Simulation summary

We ran DFT (PBEsol) on Rb2LiYI6 (Fm-3m) (on the lattice of Cs2LiYI6) (remark: without LO-TO splitting) and found that its highest Γ-point phonon frequency is 210 cm⁻¹.
When PbCdSn₂Se₄ (#47) is calculated with AM05 (remark: without LO-TO splitting), the highest Γ-point phonon frequency is 144 cm⁻¹.
In the lab, PbO2 (P42/mnm) shows a highest zone-centre phonon of 653 cm⁻¹ (Raman). We ran DFT (PBEsol) on pyrite-type PbO2 (Pa-3) (remark: without LO-TO splitting) and found that its highest Γ-point phonon frequency is 535 cm⁻¹.
When ordered NbHfGe₀.₅Si₀.₅ (#99) is calculated with DFT (PBEsol) (remark: without LO-TO splitting), the highest Γ-point phonon frequency is 374 cm⁻¹.
We ran DFT (PBEsol) on FrK₄Br₅ (#71) (+3.6% uniaxial strain along [010]) (remark: without LO-TO splitting) and found that its highest Γ-point phonon frequency is 140 cm⁻¹.
When ordered In₀.₅Ga₀.₅P₀.₂₅As₀.₇₅ (#156) is calculated with DFT (PBEsol) (remark: without LO-TO splitting), the highest Γ-point phonon frequency is 321 cm⁻¹.
We ran HSE06 hybrid DFT on Ba2MnTeO6 (Fm-3m) (-1.5% biaxial strain in the (001) plane) (remark: not the ground state; without LO-TO splitting) and found that its highest Γ-point phonon frequency is 730 cm⁻¹.
When Sr2PdPtSn6 (Amm2) is calculated with PET-OMAD-S (machine-learned potential) (remark: without LO-TO splitting), the highest Γ-point phonon frequency is 202 cm⁻¹.
We ran r2SCAN+D3(BJ) on Hf3SnSe6Te2 (P2/m) (remark: without LO-TO splitting) and found that its highest Γ-point phonon frequency is 217 cm⁻¹.
We ran r2SCAN meta-GGA on NbPt (#38) (+1% uniaxial strain along [001], other dimensions held) (remark: without LO-TO splitting) and found that its highest Γ-point phonon frequency is 206 cm⁻¹.
We ran DFT (PBEsol) on NiPtCu₈ (#83) (+1.6% biaxial strain in the (001) plane) (remark: without LO-TO splitting) and found that its highest Γ-point phonon frequency is 256 cm⁻¹.
When WRu₄Al₃ (#47) is calculated with SevenNet-0 (machine-learned potential) (remark: without LO-TO splitting), the highest Γ-point phonon frequency is 332 cm⁻¹.
We ran r2SCAN meta-GGA on MgGaAlSeSTe₂ (#1) (+1.5% biaxial strain in the (010) plane) (remark: without LO-TO splitting) and found that its highest Γ-point phonon frequency is 395 cm⁻¹.
When Mn₂RhB₂ (#65) (+4.5% shear strain between [010] and [001]) is calculated with DFT (PBEsol) (remark: without LO-TO splitting), the highest Γ-point phonon frequency is 782 cm⁻¹.
When Zr4RuCu (Cmmm) is calculated with HSE06 hybrid DFT (remark: without LO-TO splitting), the highest Γ-point phonon frequency is 236 cm⁻¹.
We ran r2SCAN meta-GGA on Co2NiAl3 (P4/mmm) (on the lattice of Co2PtAl3) (remark: without LO-TO splitting) and found that its highest Γ-point phonon frequency is 347 cm⁻¹.
We ran r2SCAN meta-GGA on FeTaF₆ (#225) (-2% uniaxial strain along [001]) (remark: doubtful: the run may have ended in a false, metastable or unconverged electronic or spin state; without LO-TO splitting) and found that its highest Γ-point phonon frequency is 601 cm⁻¹.
We ran WC on Pd₂AgZn (#225) (at 16 GPa) (remark: without LO-TO splitting) and found that its highest Γ-point phonon frequency is 243 cm⁻¹.
When SrCoO₆Br (#149) is calculated with DFT (PBEsol) (remark: without LO-TO splitting), the highest Γ-point phonon frequency is 694 cm⁻¹.
When PbSnS2 (R-3m) (+1% biaxial strain in the (0001) plane) is calculated with r2SCAN meta-GGA (remark: without LO-TO splitting), the highest Γ-point phonon frequency is 227 cm⁻¹.
When SrMg₂Ti₂O₇ (#44) (-2% uniaxial strain along [100]) is calculated with DFT (PBEsol) (remark: without LO-TO splitting), the highest Γ-point phonon frequency is 768 cm⁻¹.
We ran DFT (PBEsol) on Hf₂TiRh (#123) (on the lattice of Hf2MnRh) (remark: without LO-TO splitting) and found that its highest Γ-point phonon frequency is 277 cm⁻¹.
Experimentally, unstrained NbAs (body-centred tetragonal, non-centrosymmetric (C4v), I41md) has a highest zone-centre phonon of 275 cm⁻¹ (single crystal, 300 K, Raman spectroscopy). We ran N12 on NbAs (#109) (+5.4% shear strain between [100] and [001]) (remark: without LO-TO splitting) and found that its highest Γ-point phonon frequency is 296 cm⁻¹.
We ran DFT (PBEsol) on TaTi2Mo3 (P4/mmm) (remark: without LO-TO splitting) and found that its highest Γ-point phonon frequency is 260 cm⁻¹.
We ran r2SCAN+rVV10 on TiWSe₂Te₂ (#156) (on the lattice of NbWSe2Te2) (remark: without LO-TO splitting) and found that its highest Γ-point phonon frequency is 329 cm⁻¹.
When ordered K₀.₅Na₀.₅MgBi (#99) is calculated with PET-MAD-S 1.6 (machine-learned potential) (remark: without LO-TO splitting), the highest Γ-point phonon frequency is 255 cm⁻¹.
We ran DFT (PBEsol) on ordered GaAs₀.₂₅P₀.₂₅Sb₀.₅ (#82) (+0.5% uniaxial strain along [100]) (remark: without LO-TO splitting) and found that its highest Γ-point phonon frequency is 339 cm⁻¹.
We ran r2SCAN meta-GGA on HfNH (#216) (remark: without LO-TO splitting) and found that its highest Γ-point phonon frequency is 1205 cm⁻¹.
When AuPd (I41/amd) is calculated with HSE06 hybrid DFT (remark: without LO-TO splitting), the highest Γ-point phonon frequency is 181 cm⁻¹.
When Ta4Au (I4/m) is calculated with EAM (force field) (remark: doubtful: it relaxed to a cell whose proportions differ from the given one's by over 8%; without LO-TO splitting), the highest Γ-point phonon frequency is 151 cm⁻¹.
When V₄C₂AsSe (#187) is calculated with PET-MAD-S 1.6 (machine-learned potential) (remark: without LO-TO splitting), the highest Γ-point phonon frequency is 613 cm⁻¹.
When MgScGaS₄ (#74) is calculated with DFT (PBEsol) (remark: without LO-TO splitting), the highest Γ-point phonon frequency is 387 cm⁻¹.